How well do first-principles methods describe Sr3Ce(CO3)3(PO4) (R3m)?

### Volume
| source | value | notes |
|---|---|---|
| experiment | 12.88 Å³/atom | diffraction |
| r2SCAN+U | 12.9 Å³/atom | calculated |

### Density
| source | value | notes |
|---|---|---|
| experiment | 3.81 g/cm³ | daqingshanite-(Ce), trigonal, single crystal, directly measured, natural mineral |
| experiment | 3.71 g/cm³ | daqingshanite-(Ce), trigonal, single crystal, calculated from measured cell, natural mineral, X-ray density |
| r2SCAN+U | 4.15 g/cm³ | calculated |